Calculated properties

formula; symmetry; case; measured; functional; remark; result
Pt4Ni5; C2/m; spins ferromagnetic; -; r2SCAN; doubtful: it includes the strain energy of another functional's geometry; E_form -0.09 eV per atom
Cu2Te2Se; #12; -; -; HSE06; -; calculated band gap Eg 0.00 eV
TaW3Te8; P-6m2; -; -; HSEsol; -; calculated band gap Eg 0.00 eV
Pd2CoSn; #216; -; -; SevenNet-0 (machine-learned potential); -; "elastic modulus C11 135.5 GPa; elastic modulus C12 164.6 GPa; elastic modulus C44 31.34 GPa"
Nb2Ni; #65; atomic ordering with Amm2 symmetry; -; SevenNet-l3i5 (machine-learned potential); doubtful: it relaxed to a cell whose proportions differ from the given one's by over 8%; E_form -0.03 eV per atom
C16H22Br6F2N2Sn; #2; -; -; rVV10; -; B0 13 GPa
Mn2CrSiS6; R3; on the lattice of Mn2CrGeS6; -; HSE06; -; "mean density of states in a window of roughly ±0.2 eV centred on EF 0.209 states/eV per atom; spin polarisation in the vicinity of the Fermi level 100 %; largest single-site spin moment (m_max) 4.370 Bohr magnetons"
C6H14F2N2O10Sn2; P-1; at 1 GPa; C6H14F2N2O10Sn2 (P-1): a = 6.045, b = 7.704, c = 8.025 Å (crystal structure determination, on the paper's own axes); r2SCAN+rVV10; -; "cell length a 5.904 angstrom; unit cell dimension b 7.370 angstrom; c-axis length 7.934 angstrom; ρ_calc 2.812 g/cm3; nearest-neighbor distance averaged over all atoms 1.200 angstrom; shortest O nearest-neighbour distance 0.966 angstrom"
UAs2; #129; -; -; r2SCAN; -; magnetization M 0.61 μB/atom
CdSiN2; P-6m2; -; -; rev-vdW-DF2; -; cell volume per atom 14.8 Å3/atom
Ge2Bi2S2Te3; R3m; -; -; rev-vdW-DF2; -; E_form -0.19 eV per atom
Rh4NiCu; P3m1; -2.4% uniaxial strain along [0001], other dimensions held; -; PET-OMat-S (machine-learned potential); -; "energy difference ΔE with respect to the unstrained lattice 8.584 meV atom⁻¹; longitudinal stress in uniaxial tension (+) or compression (−) -8.825 GPa"
ReZrSe4; #65; -; -; r2SCAN+rVV10; -; magnetization M 0.31 μB/atom
Nb4Ru2NiAl9; P4mm; -; -; PET-OMat-S (machine-learned potential); -; E_form -0.31 eV per atom
Cs2SnF2Br4; #12; -; -; r2SCAN; -; calculated band gap Eg 2.85 eV
Pb2CdHgSe4; #121; -; -; r2SCAN; -; electron effective mass m* 0.27 mₑ